Calculated properties

FeC$_{6}$Sn$_{2}$N$_{6}$ (P$\bar{3}$), two-dimensional structure, 1 layer / HSE06+D3 / calculated band gap: 5.13 eV
FeF$_{3}$ (I4$_{1}$/amd), substitutional zinc on the iron site, 1 in 8 / DFT (PBEsol) / substitution energy: 0.74 eV
Al$_{3}$Ni$_{2}$La (P6/mmm), neutral nickel on the aluminum site, 36-atom cell / DFT-LDA / mean density of states in a window of roughly ±0.4 eV centred on E$_{F}$: 0.673 states/eV per atom
Cd$_{3}$PbSe$_{2}$S$_{2}$ (Cm) / DFT (PBEsol) / G$_{VRH}$: 12.10 GPa / aggregate Young's modulus Y (VRH): 32.85 GPa / frequency of the highest optical mode at Γ in the computed cell: 299.5 1/cm / ΔH$_{mix}$ relative to PbCd$_{3}$S$_{4}$ (Cm) and PbCd$_{3}$Se$_{4}$ (Cm): -10.07 meV/atom / ν$_{VRH}$: 0.357 / polycrystalline longitudinal sound velocity: 3.043 km s⁻¹
Ni$_{8}$Co$_{3}$Fe (P$\bar{3}$1m) / MEAM (force field) / B$_{0}$: 201 GPa
ThSb (Pm-3m), (110) surface, 16.2 Å film / DFT (r2SCAN) / mean NN distance: 3.294 angstrom / slab thickness between the outermost nuclei: 13.86 angstrom / minimum interatomic distance: 3.197 angstrom
Rh$_{6}$SrGeAs$_{3}$ (P$\bar{6}$m2) / DFT (PBEsol) / mean density of states in a window of roughly ±0.4 eV centred on E$_{F}$: 0.458 states/eV per atom
Ga$_{6}$Ni$_{2}$Co (P$\bar{3}$m1), (10$\bar{1}$0) surface, 6.9 Å film / DFT (r2SCAN) / mean NN distance: 2.359 angstrom / slab thickness between the outermost nuclei: 5.636 angstrom / minimum interatomic distance: 2.323 angstrom
Co$_{4}$Rh (I4/mmm), (1 1 0) surface, 5.4 Å film / hybrid DFT (HSE06) (remark: doubtful: it includes the strain energy of another functional's geometry) / surface energy σ: 1.79 J/m^2
CdSnO3 (Pnma), Se substituting for O (3-fold site), 8.33% Se / hybrid DFT (HSE06) / a-axis lattice constant: 5.791 angstrom / unit-cell parameter b: 7.985 angstrom / unit-cell edge length c: 5.672 angstrom / ⟨d⟩ from the doped site to its 3 NNs: 2.519 angstrom / change in cell volume per atom: 8.406 %
Fe$_{4}$TiMg (F$\bar{4}$3m) / PBEsol+DMFT / maximum dynamically screened moment of a d shell in the paramagnetic state: 1.195 Bohr magnetons / max. instantaneous d moment: 2.103 Bohr magnetons
tetragonal V$_{2}$ZnO$_{4}$ / DFT (r2SCAN) (remark: not the ground state) / spin polarization ratio near the Fermi energy: 99.72 % / max. atomic spin moment m$_{s}$: 1.641 Bohr magnetons; vs experiment: ordered moment = 0.65 μB (for V, 1.8 K, neutron powder diffraction)
NiO2 (P63mc), sheet, 3 layers / rVV10 (remark: doubtful: two programs disagree under rVV10) / orientationally averaged effective hole mass (harmonic average): 2.889 m₀
YZrGe (I4/mmm), As substituting for Ge, 1 in 10 / DFT (PBEsol) / substitution energy: -0.92 eV
Sc3PtZn3Si2 (P-62m), (10-10) surface, 22.5 Å film / GAM / mean density of states in a window of roughly ±0.2 eV centred on E$_{F}$: 0.408 states/eV per atom
GaFe$_{8}$Hf$_{3}$ (Cm), neutral iron on the hafnium site (next to 12 Fe, 3 Ga and 1 Hf), 36-atom cell, from the pure elements / MACE-MPA-0 (machine-learned potential) / formation energy E$_{f}$: 1.94 eV
Nb2CoIrPb2 (P-4m2) / HISS / orientationally averaged effective hole mass (harmonic average): 0.449 m₀ / G$_{VRH}$: 71.39 GPa / aggregate Young's modulus Y (VRH): 189.2 GPa / ΔH$_{mix}$ relative to NbIrPb (F$\bar{4}$3m) and NbCoPb (F$\bar{4}$3m): 18.44 meV/atom / ν$_{VRH}$: 0.325 / polycrystalline longitudinal sound velocity: 4.711 km s⁻¹
FeRhSe2 (P-4m2), sheet, 3 layers / HSE06+D3(BJ) / mean density of states in a window of roughly ±0.2 eV centred on E$_{F}$: 0.298 states/eV per atom
In$_{3}$Sc$_{2}$Sr (P4/mmm), (1 0 1) surface, 10.4 Å film / DFT (PBEsol) / WF: 3.41 eV
AuFeSb$_{4}$ (P2/m), (1 1 0) surface, 6.3 Å film / DFT (r2SCAN) / surface energy σ: 0.58 J/m^2
Mn$_{2}$Ti$_{3}$Zr (P4/mmm) / optB88-vdW / mean density of states in a window of roughly ±0.4 eV centred on E$_{F}$: 1.189 states/eV per atom
MoW$_{2}$S$_{6}$ (Cm), two-dimensional structure, 1 layer / DFT-LDA / valence band maximum below the vacuum level: 6.02 eV
Pb$_{4}$STe$_{3}$ (C2/m), (1 0 0) surface, 21.8 Å film / WC / valence band maximum below the vacuum level: 5.10 eV
SnMo$_{2}$WS$_{8}$ (Pm) / mBEEF (remark: doubtful: it includes the strain energy of another functional's geometry) / E$_{form}$: -0.52 eV atom⁻¹
In$_{2}$Y$_{6}$C (Fm$\bar{3}$m) / r2SCAN+SOC / mean density of states in a window of roughly ±0.4 eV centred on E$_{F}$: 0.674 states/eV per atom
MnCaF$_{6}$ (C2/m) / HSEsol / magnetic moment per atom: 0.38 μB per atom
Ba6Mg6As5PH6 (P31m) / PET-MAD-S 1.6 (machine-learned potential) / volume: 22.4 Å³ per atom
ZnTe (R-3m) / rVV10 / orientationally averaged effective hole mass (harmonic average): 0.382 m₀; vs experiment: ZnTe (phase not stated): hole mass = 0.6 m_e (directional geometric average mass)
Co$_{2}$RhHf$_{3}$ (Cmmm), (1 0 0) surface, 4.5 Å film / DFT (r2SCAN) / mean density of states in a window of roughly ±0.2 eV centred on E$_{F}$: 0.810 states/eV per atom
Al$_{8}$P$_{5}$Sb$_{3}$ (Amm2), neutral antimony monovacancy (site 1 of 2), 32-atom cell, from the pure elements / DFT (PBEsol) / formation energy E$_{f}$: 2.78 eV
SnSeTe (Pnma), (0 1 0) surface, 6.0 Å film / DFT (r2SCAN) / calculated band gap: 0.95 eV
pyrite-type RhO$_{2}$, (1 1 0) surface, 5.1 Å film / PBEsol+DMFT / maximum dynamically screened moment of a d shell in the paramagnetic state: 0.141 Bohr magnetons / max. instantaneous d moment: 1.445 Bohr magnetons / quasiparticle mass renormalization: 1.165